First-principles data

rock-salt niobium(IV) carbide by CHGNet 0.3.0 (machine-learned potential) → atomic volume 11.4 Å3/atom [experimental value: volume 11.16 Å³/atom (diffraction)]
Mg2GeSiO6 (R3) by PBEsol → elastic stiffness c13 79.80 GPa, elastic stiffness c33 313.6 GPa, elastic stiffness c44 91.53 GPa, Poisson's ratio (Voigt–Reuss–Hill average) 0.253, longitudinal acoustic velocity (polycrystalline average) 8.728 km s⁻¹, transverse elastic wave velocity in the polycrystal 5.016 km s⁻¹
Mg2SSe (R3m) by r2SCAN → calculated band gap 3.40 eV
WMoO6 (P4mm), under uniaxial strain of +0.8% in the [100] direction by GLLB-SC → calculated band gap 1.49 eV
B3 hafnium mononitride by PBE → ρ 10.79 g/cm^3, nearest-neighbor distance averaged over all atoms 2.127 Å, unit-cell parameter a 4.911 Å, d_min(Hf–any atom) 2.127 Å [experimental value: HfN (Fm-3m): density 13840 kg/m³]
NaNbO2S (P4/mmm), at 5 GPa by PBEsol → relative volume change -3.327 %
LuAgPF (R3m) by optB88-vdW (remark: doubtful: it includes the strain energy of another functional's geometry) → E_f -1.62 eV atom⁻¹
W3Al (Pm-3n) by PBEsol → incompressibility 268 GPa
InAgO (Cmme) by SevenNet-l3i5 (machine-learned potential) (remark: doubtful: it relaxed to a cell whose proportions differ from the given one's by over 8%) → atomic volume 19.8 Å3/atom
rock-salt titanium mononitride (Fm-3m), [001] axis strained by +2%, remaining dimensions unchanged by SevenNet-l3i5 (machine-learned potential) → strain-induced change in total energy 5.596 meV/atom, uniaxial stress (tension positive) 9.045 GPa
Ge9Si (I-4m2) by GFN1-xTB (tight binding) → elastic stiffness c44 40.55 GPa, Poisson's ratio (Voigt–Reuss–Hill average) 0.287, HV (empirical estimate) 5.155 GPa, longitudinal acoustic velocity (polycrystalline average) 4.936 km s⁻¹, transverse elastic wave velocity in the polycrystal 2.698 km s⁻¹, Debye characteristic temperature from elastic data 309.9 K
La2ScAlO6 (P4/mmm) by PBEsol (remark: doubtful: it includes the strain energy of another functional's geometry) → E_f -3.42 eV atom⁻¹
GdCo4B4 (P4_2/nmc) by PBE → calculated band gap 0.00 eV
Ni12HgAl3 (P4/mmm) by PET-OMat-S (machine-learned potential) (remark: without LO-TO splitting) → ω_max(Γ) 329 1/cm
MgCd5O6 (Cm) by PBE → mean distance d_avg of the 4 nearest atoms from the Cd site 2.228 Å
Ga5PAs4 (I-4), (001) biaxial strain, ε = +0.75% by PBE → atomic volume 23.3 Å3/atom
α-lead monoxide (P4/nmm), (001) biaxial strain, ε = -1% by rev-vdW-DF2 → εzz (z normal to the (001) plane) 1.611 %
zirconium(I) chloride (ZrCl) (P6_3mc) by PBE+D3(BJ) → atomic volume 20.1 Å3/atom [experimental value: ZrCl (R-3m): volume 22.37 Å³/atom (diffraction)]
RbLiTa2O6 (Fm-3m), on the lattice of CsLiTa2O6 by HSE06@PBE → calculated minimum direct band gap 3.918 eV
GeTiO4 (Cmmm), at the lattice parameters of GeSiO4 by PBEsol → frequency of the lowest Γ-point optical mode (negative values denote imaginary frequencies) -127.0 1/cm, mean electronic dielectric constant ε∞ 5.583, mean long-wavelength refractive index 2.363
Fe2CuNi (R-3m) by PW91 → D(E) averaged from about 0.2 eV below to about 0.2 eV above EF 0.848 states/eV per atom, mean carrier speed at the Fermi energy 3.324 10⁵ m/s, spin polarization around the Fermi energy -42.97 %, max. atomic spin moment ms 2.400 μB
GaAl2As3 (I-4m2), under uniaxial strain of +2% in the [001] direction by PBEsol+D3(BJ) (remark: without LO-TO splitting) → ω_max(Γ) 395 1/cm
In8SeSTe6 (Cmm2) by PET-OMat-S (machine-learned potential) → frequency of the lowest Γ-point optical mode (negative values denote imaginary frequencies) -30.45 1/cm
Co2ZnSn (P4/mmm), FM spin arrangement by LDA → net magnetic moment μ 0.00 Bohr magnetons per atom